Calculated properties

Task: estimate the DFT-HSE06 result for Hf₅WZn₂ in I4/mmm.
Answer: volume per atom 20 Å³/atom

Q: What does DFT-r2SCAN give for CaNiSb₂ in P4/nmm?
A: The volume per atom is 23 Å³/atom.

Task: estimate the DFT-r2SCAN result for rutile TaO2 in P42/mnm (-3.6% biaxial strain in the (110) plane).
Answer: volume per atom 11 Å³/atom
Experiment gives unstrained TaO2 (I41/a) a volume of 11.31 Å³/atom (diffraction).

Q: What does DFT-HSE06 give for RbAlSbH in P6₃mc?
A: The volume per atom is 28 Å³/atom.

Task: estimate the DFT-r2SCAN result for Nb₃Co₂Cu in P4/mmm.
Answer: volume per atom 14 Å³/atom

Task: estimate the r2SCAN-L result for Cu₃BiTe₄ in P-43m.
Answer: volume per atom 29 Å³/atom

Task: estimate the PBEsol+D3(BJ) result for BiSeO in I4/mmm.
Answer: volume per atom 20 Å³/atom

Q: What does DFT-PBEsol give for Hf₄InC₂Bi in P-6m2?
A: The volume per atom is 17 Å³/atom.

Task: estimate the MACE-MPA-0 (machine-learned potential) result for Ni₂CoGaO₆ in R3 (+3% biaxial strain in the (0001) plane).
Answer: volume per atom 10 Å³/atom

Q: What does DFT-PBEsol give for orthorhombic palladium monogermanide?
A: The volume per atom is 16 Å³/atom.
Experimentally, it has a volume of 15.75 Å³/atom (diffraction).

Task: estimate the DFT-PBEsol result for Sc3AuGa3Ge2 in P-62m.
Answer: volume per atom 18 Å³/atom

Task: estimate the r2SCAN+D3(BJ) result for Hf2Sn3Te10 in P-3m1.
Answer: volume per atom 32 Å³/atom